{"formula": "IrCoNiAl₃", "sg": "P4mm", "case": "using the IrPtNiAl₃ cell parameters", "xc": "LDA (VWN)", "theoretical energy gap [eV]": 0.00}
{"formula": "AuAlSe₂", "sg": "Pmn2₁", "case": "+2.4% strain applied along the [100] axis", "xc": "PBE+D3(BJ)", "volume per atom [A^3/atom]": 23.2}
{"formula": "titanium disulphide", "sg": "P3̄m1", "xc": "vdW-DF-cx", "volume per atom [A^3/atom]": 18.5, "experiment": "volume = 18.96 Å³/atom (diffraction)"}
{"formula": "ordered Ga₀.₅Al₀.₅Bi", "sg": "R3m", "xc": "PBE", "Hill shear modulus [GPa]": 21.03, "Hill-averaged Young's modulus [GPa]": 53.10, "single-crystal elastic constant C11 [GPa]": 68.75, "single-crystal elastic constant C12 [GPa]": 22.82, "single-crystal elastic constant C13 [GPa]": 20.42, "single-crystal elastic constant C33 [GPa]": 70.91}
{"formula": "CdHg4ZnTe6", "sg": "Cm", "xc": "rVV10", "remark": "doubtful: it includes the strain energy of another functional's geometry", "formation energy from the elements [eV atom⁻¹]": -0.14}
{"formula": "Hf₂ZrCN", "sg": "R3m", "case": "under biaxial strain of -1.5% in the (0001) plane", "xc": "PBEsol", "volume per atom [A^3/atom]": 14.1}
{"formula": "Ag2SnCl6", "sg": "Fm-3m", "xc": "PBEsol", "crystallographic density Dx [g/cm^3]": 4.264, "average nearest-neighbor distance ⟨dNN⟩ [angstrom]": 2.619, "lattice parameter a [angstrom]": 9.481, "avg. NN distance at the Ag site (12 neighbors) [angstrom]": 3.352}
{"formula": "BaSr₂Sn₃O₉", "sg": "P4/mmm", "case": "under biaxial strain of -0.8% in the (001) plane", "xc": "PBEsol", "lattice parameter a [angstrom]": 4.052, "cell length c [angstrom]": 12.30, "crystallographic density Dx [g/cm^3]": 6.681, "average nearest-neighbor distance ⟨dNN⟩ [angstrom]": 2.197, "shortest Sr–neighbor distance in the first coordination shell [angstrom]": 2.855, "largest Sr–ligand distance in the first coordination shell [angstrom]": 2.866}
{"formula": "rock-salt strontium monosulfide", "xc": "GW (G₀W₀@PBE)", "theoretical energy gap [eV]": 4.14, "experiment": "band gap = 4.1 eV"}
{"formula": "ordered Sn₀.₄Si₀.₁Ge₀.₅", "sg": "Imm2", "case": "under biaxial strain of +3% in the (001) plane", "xc": "GFN1-xTB (tight binding)", "total energy per atom referenced to zero strain [meV atom⁻¹]": 11.85, "average in-plane stress (tensile positive) [GPa]": 2.109}
{"formula": "Zr₄GeSb₇", "sg": "Pm", "xc": "PET-MAD-S 1.6 (machine-learned potential)", "volume per atom [A^3/atom]": 23.6}
{"formula": "ordered W₀.₅Mo₀.₅Te₂", "case": "2D sheet", "xc": "PBE", "electron affinity χ [eV]": 3.15}